{"formula": "ScPb2TaO6", "sg": "P21/c", "case": "at 6 GPa", "xc": "BEEF-vdW", "remark": "doubtful: it includes the strain energy of another functional's geometry", "enthalpy relative to the Fm-3m structure [meV/atom]": -17.38}
{"formula": "Ru3Mo2Co", "sg": "P-6m2", "xc": "SevenNet-0 (machine-learned potential)", "volume [Å³/atom]": 14.2}
{"formula": "CdNaRbTe2", "sg": "Cm", "xc": "DFT (r2SCAN)", "remark": "doubtful: it includes the strain energy of another functional's geometry", "energy relative to the I-4m2 order [meV/atom]": 6.423}
{"formula": "AlCu6Pt", "sg": "P-6m2", "xc": "WC", "remark": "doubtful: it includes the strain energy of another functional's geometry", "formation energy [eV/atom]": -0.14}
{"formula": "VS2H", "sg": "R3m", "case": "+3% uniaxial strain along [1-100]", "xc": "r2SCAN-L", "remark": "doubtful", "electron effective mass [m_e]": 1.19}
{"formula": "RuGe2", "sg": "P4/mmm", "xc": "DFT (r2SCAN)", "elastic Debye temperature [K]": 393.2}
{"formula": "C7H4Br2Se", "sg": "P21/m", "xc": "HSE06+D3(BJ)", "electron effective mass [m_e]": 1.28}
{"formula": "Ta", "sg": "Fd-3m", "xc": "EAM (force field)", "volume [Å³/atom]": 19.1, "expt.": "Ta (P-421m): volume = 18.44 Å³/atom (295 K, diffraction)"}
{"formula": "CuCo2Al3", "sg": "I4/mmm", "case": "+6.75% shear strain between [100] and [001]", "xc": "DFT (r2SCAN)", "density of states within about 0.4 eV of the Fermi level [states/eV per atom]": 0.473, "energy relative to the unstrained cell [meV/atom]": 24.12, "shear stress [GPa]": 9.668}
{"formula": "CuSrSeF", "sg": "P4/nmm", "case": "on the lattice of SrCuSF", "xc": "GW (G₀W₀@r2SCAN)", "calculated band gap [eV]": 2.88, "expt.": "CuSrSeF (P4/nmm): optical gap = 2.8 eV (at an unstated temperature, by optical transmission, on a film)"}
{"formula": "Mg3Pd4Al2", "sg": "P-3m1", "case": "on the lattice of Mg3Pd4Hg2", "xc": "r2SCAN-L", "remark": "doubtful", "density of states within about 0.2 eV of the Fermi level [states/eV per atom]": 0.384}
{"formula": "LiSb3O4Br2", "sg": "Amm2", "case": "+2% biaxial strain in the (100) plane", "xc": "r2SCAN+D4+SOC", "volume [Å³/atom]": 17.9}
{"formula": "InMnTa2", "sg": "P4/mmm", "xc": "DFT (r2SCAN)", "formation energy [eV/atom]": 0.10}
{"formula": "IrAl8", "sg": "I4/mmm", "case": "-2.25% biaxial strain in the (110) plane, other dimensions held", "xc": "DFT (r2SCAN)", "calculated band gap [eV]": 0.00}
{"formula": "ZnCu2SiSe2Te2", "sg": "C2", "xc": "hybrid DFT (HSE06)", "electron effective mass [m_e]": 0.14}
{"formula": "TaO2", "sg": "I41/a", "xc": "DFT (r2SCAN)", "hole mass (harmonic mean over directions) [m_e]": 2.547, "highest zone-centre vibration of the computed cell [cm⁻¹]": 789.5}
{"formula": "NiNbSi3", "sg": "Cmmm", "case": "-0.8% uniaxial strain along [001]", "xc": "hybrid DFT (HSE06)", "density of states within about 0.2 eV of the Fermi level [states/eV per atom]": 0.408, "energy relative to the unstrained cell [meV/atom]": 0.652, "uniaxial stress, positive in tension [GPa]": -1.729}
{"formula": "TiZr2SSe5", "sg": "P3m1", "xc": "SCAN+rVV10", "calculated band gap [eV]": 0.24}
{"formula": "AgMn3Ti8", "sg": "P4/mmm", "xc": "DFT (PBEsol)", "formation energy [eV/atom]": -0.15}
{"formula": "Nb5Te4", "sg": "I4/m", "case": "-0.5% biaxial strain in the (001) plane", "xc": "DFT (r2SCAN)", "lattice constant a [Å]": 10.32, "lattice constant c [Å]": 3.723, "density [g/cm³]": 8.165, "mean distance to the nearest neighbour [Å]": 2.802, "shortest distance from Nb to its first shell of neighbours [Å]": 2.784, "longest distance from Nb to its first shell of neighbours [Å]": 3.008, "expt.": "unstrained Nb5Te4 (Ti5Te4 type, I4/m): a = 10.231, c = 3.719 Å"}
{"formula": "Y3Mn2In3", "sg": "P-62m", "xc": "hybrid DFT (HSE06)", "remark": "doubtful; without LO-TO splitting", "highest zone-center phonon [cm-1]": 197}
{"formula": "NbRu2Co", "sg": "Pmm2", "xc": "SevenNet-l3i5 (machine-learned potential)", "lowest optical phonon at the zone centre (negative if imaginary) [cm⁻¹]": 54.08}
{"formula": "La4CuO7", "sg": "C2/m", "case": "+1.6% uniaxial strain along [100]", "xc": "DFT (PBEsol)", "volume [Å³/atom]": 14.8}
{"formula": "VHfF6", "sg": "Fm-3m", "xc": "DFT (PBEsol)", "volume [Å³/atom]": 16.4, "expt.": "volume = 16.25 Å³/atom (diffraction)"}
{"formula": "Ag2PtSc", "sg": "P4/mmm", "xc": "SevenNet-0 (machine-learned potential)", "elastic constant C44 [GPa]": 25.09, "Poisson's ratio (Hill average)": 0.388, "longitudinal speed of sound in a polycrystal [km/s]": 3.656, "transverse speed of sound in a polycrystal [km/s]": 1.563, "elastic Debye temperature [K]": 202.1}
{"formula": "BiTi2Sc2Sb", "sg": "I4mm", "xc": "SG4", "density of states within about 0.4 eV of the Fermi level [states/eV per atom]": 1.095}
{"formula": "TiGeO4", "sg": "I-4", "xc": "DFT (PBEsol)", "remark": "doubtful", "hole mass (harmonic mean over directions) [m_e]": 3.173}
{"formula": "TlSrBa2O", "sg": "P4/mmm", "xc": "BLYP", "calculated band gap [eV]": 0.00}
{"formula": "rock-salt HgTe", "sg": "Fm-3m", "case": "at 4 GPa", "xc": "WC", "volume [Å³/atom]": 25.7, "expt.": "HgTe (F-43m) at ambient pressure: volume = 33.70 Å³/atom (diffraction)"}
{"formula": "GaB4As3PSb", "sg": "P1", "case": "+1% biaxial strain in the (100) plane", "xc": "DFT (PBEsol)", "hole mass (harmonic mean over directions) [m_e]": 0.229, "energy relative to the unstrained cell [meV/atom]": 2.592, "mean in-plane stress, positive in tension [GPa]": 2.684}
{"formula": "Ag2HfSO6", "sg": "Fm-3m", "xc": "PET-OMat-S+D3(BJ) (machine-learned potential)", "longitudinal speed of sound in a polycrystal [km/s]": 6.192, "transverse speed of sound in a polycrystal [km/s]": 3.177, "elastic Debye temperature [K]": 482.5}
{"formula": "Sn6NO", "sg": "R-3", "xc": "DFT (PBEsol)", "density of states within about 0.2 eV of the Fermi level [states/eV per atom]": 0.560, "elastic constant C11 [GPa]": 77.17, "elastic constant C12 [GPa]": 66.33, "elastic constant C13 [GPa]": 59.19, "elastic constant C33 [GPa]": 74.58, "elastic constant C44 [GPa]": -5.69}